First-principles data

r²SCAN+rVV10 run on CsPbCl2F (space group Amm2) finished: cell volume per atom = 30.3 Å³ per atom
HSE run on SnSiO3 (space group R-3) finished: theoretical band gap = 3.54 eV
r²SCAN, from the optical spectrum run on SnSb2Te (space group R-3m) finished: ωp,intra = 2.54 eV
phonons alone in PBEsol, at 300 K run on barium copper iodide (Ba2Cu2I) (space group P-6m2) finished: electronic mean free path ℓ at T = 300 K = 4.5 nm
r²SCAN+rVV10 run on La3Co (space group P-6m2) finished: cell volume per atom = 29.9 Å³ per atom
HSE run on barium strontium calcium oxide (BaSr4CaO6) (space group P3m1) finished: theoretical band gap = 4.20 eV
r²SCAN run on Na2Sr2Ti4VSi2O16(PO4) (space group C2) (remark: without LO-TO splitting) finished: highest-frequency Γ mode without LO–TO splitting = 1057 cm⁻¹
GGA-PBE run on lanthanum iridium boride (LaIr2B2) (space group I4/mmm) finished: density ρ = 11.51 g/cm³, energy relative to competing phases = 78 meV atom⁻¹, atomization energy per atom = 6.95 eV atom⁻¹, density of states at the Fermi level = 0.32 per eV per atom
r²SCAN+rVV10 run on ZnCl2 (space group R-3m) finished: DOS effective mass of electrons mde = 1.357 mₑ, minimum directional electron effective mass = 0.527 mₑ, heaviest principal electron mass = 0.749 mₑ, energy separation to the next conduction band at the CBM = 2.69 eV, valence-band DOS effective mass = 14.72 mₑ, minimum eigenvalue of the hole effective-mass tensor = 1.917 mₑ
r²SCAN+rVV10 run on sodium tin arsenide (NaSn2As2) (space group R-3m) finished: largest plasma energy ħω_p along any direction = 3.06 eV, in-plane averaged ωp = 3.06 eV
HSE run on CaAs2O6 (space group P-31m) finished: theoretical minimum direct energy gap = 5.97 eV
r²SCAN+rVV10 run on Ba2CaWO6 (space group I4/m) finished: theoretical minimum direct energy gap = 3.36 eV; vs experimental value: band gap = 3.6 eV (powder, diffuse reflectance)
r²SCAN run on NiCu2Zn (space group P4/mmm) finished: density ρ = 9.06 g/cm³, energy relative to competing phases = 6 meV atom⁻¹, atomization energy per atom = 3.60 eV atom⁻¹, density of states at the Fermi level = 0.25 per eV per atom
r²SCAN, from the Fermi surface run on intermetallic Y2Ir (space group Pbcm) finished: mean intraband plasma frequency = 2.52 eV
r²SCAN+rVV10 run on RbSbB6O12 (space group R-3) finished: cell volume per atom = 13.4 Å³ per atom
r²SCAN run on magnesium metagermanate (MgGeO3) (space group Pmma) finished: cell volume per atom = 11.4 Å³ per atom; vs experimental value: MgGeO3 (C2/c): volume = 10.88 Å³/atom (293 K, diffraction)